According to r²SCAN, 45% CdTe-alloyed ZnTe grown at T = 1000 °C and anion share 0.85 with doping levels of 10^20.3 cm⁻³ (P) and 10^19.5 cm⁻³ (S) has a log₁₀(p/cm⁻³) of 20.30, a log₁₀ of the charge carried by compensating defects in e per cm³ of 17.17, a log₁₀ of the solute saturation concentration in cm⁻³ of 19.33 and a supersaturation of the dopant of 0.497 eV.
At the r²SCAN+rVV10 level, hexagonal CePH in P6_3/mmc shows a mean atomic volume of 16.1 Å3/atom.
According to r2SCAN meta-GGA, trigonal ThSi2N2 in P-3m1 has a compression modulus of 147 GPa.
According to r2SCAN meta-GGA, orthorhombic AcPt2Ga3 in Cmcm has a mean atomic volume of 19.5 Å3/atom.
At the LDA level, In in Si(001) (Δμ_Br = −0.68 eV) shows a surface energy (E_surf) of 0.947 J m-2, a mean value of the surface stress of 0.284 N/m, an absolute chemical potential offset from the nearest phase boundary of 0.43 eV and an E_seg of -0.868 eV.
At the r²SCAN+rVV10 level, trigonal Cs3Ir2Br9 in P-3m1 shows a total magnetic moment per atom of 0.00 μ_B/atom.
At the r2SCAN meta-GGA level, the (110) surface of Ge2ON2 in Cmc21 shows an electron affinity χ at the slab's level of theory of 3.88 eV and an ionization energy calculated with the slab's functional of 7.28 eV.
According to r²SCAN+rVV10, the (001) face of tetragonal LiPtBi in P4/nmm has a work function of 3.75 eV.
According to r²SCAN+rVV10, tetragonal LaScSb in I4/mmm has an energy by which FM order is favored over the best competing order of 6 meV per magnetic atom.
According to r²SCAN+rVV10, the (001) surface of La2NiSb in Pnma has a work function of 2.82 eV.
At the r2SCAN meta-GGA level, NaBaAl4O6N in F-43m shows a computed band-gap energy of 5.24 eV.
According to effective-mass theory with HSE06 parameters, InP with 1.1×10¹⁵ cm⁻³ Cd at +0.6% strain has an rms radius r_rms of 2.55 nm.
In the lab, ZrBi (Cmcm) shows a volume of 24.80 Å³/atom (293 K, diffraction). At the r2SCAN meta-GGA level, orthorhombic ZrBi in Cmcm shows a mean atomic volume of 25.4 Å3/atom.
According to RPBE adsorption energies and vibrations in a desorption rate by detailed balance, Pd(111), 200 °C has a desorption temperature of 498 K.
At the DFT (PBE) level, tetragonal ThNi2Si2 in I4/mmm shows a formation energy from the elements of -0.86 eV per atom.
According to PBE-D3(BJ), SiO2 with ATO topology at 315 K and 4 bar has an energy with respect to the quartz polymorph of 8.5 kJ/mol per T.